[r2SCAN+rVV10] Bi₄TeS₅ [C2/m, monoclinic]: volume = 29.6 Å³ per atom
[DFT (r2SCAN)] LiP₅ [Pna2₁, orthorhombic]: volume = 19.3 Å³ per atom [expt.: volume 18.74 Å³/atom (diffraction)]
[DFT (r2SCAN)] barium hydroxybromide [Pnma, orthorhombic]: volume = 22.0 Å³ per atom
[DFT (r2SCAN)] A15 trimolybdenum silicide [Pm-3n, cubic]: volume = 14.6 Å³ per atom [expt.: volume 14.61 Å³/atom (diffraction)]
[r2SCAN+U+rVV10] vanadyl hydroxide [C2/c, monoclinic]: volume = 8.3 Å³ per atom
[r2SCAN+U] MnInGaF₆ [P312, trigonal]: volume = 16.5 Å³ per atom
[r2SCAN+rVV10] K₂MnP₂S₆ [P2₁/c, monoclinic]: volume = 24.1 Å³ per atom
[r2SCAN+rVV10] AgAu₂F₁₂ [P-1, triclinic]: volume = 13.5 Å³ per atom
[r2SCAN+U] La4Ti9Si4O30 [C2/m]: volume = 11.8 Å³ per atom
[DFT (r2SCAN)] HfP2O7 [Pa-3]: volume = 15.0 Å³ per atom
[DFT (r2SCAN)] Gd3Bi5O12 [I-43m]: volume = 17.0 Å³ per atom
[DFT (r2SCAN)] Nb₄N₅ [I4/m, tetragonal]: volume = 11.2 Å³ per atom [expt.: volume 11.28 Å³/atom (diffraction)]
[DFT (r2SCAN)] Sr₂Ag₂ZrS₅ [C2/m, monoclinic]: volume = 22.6 Å³ per atom
[DFT (r2SCAN)] LaCu₃O₄ [Pm-3n, cubic]: volume = 11.9 Å³ per atom
[DFT (r2SCAN)] Ag₆SeF₁₂ [R-3, rhombohedral]: volume = 15.0 Å³ per atom
[DFT (r2SCAN)] h-TiAl₂: volume = 15.7 Å³ per atom [expt.: volume 16.09 Å³/atom (diffraction)]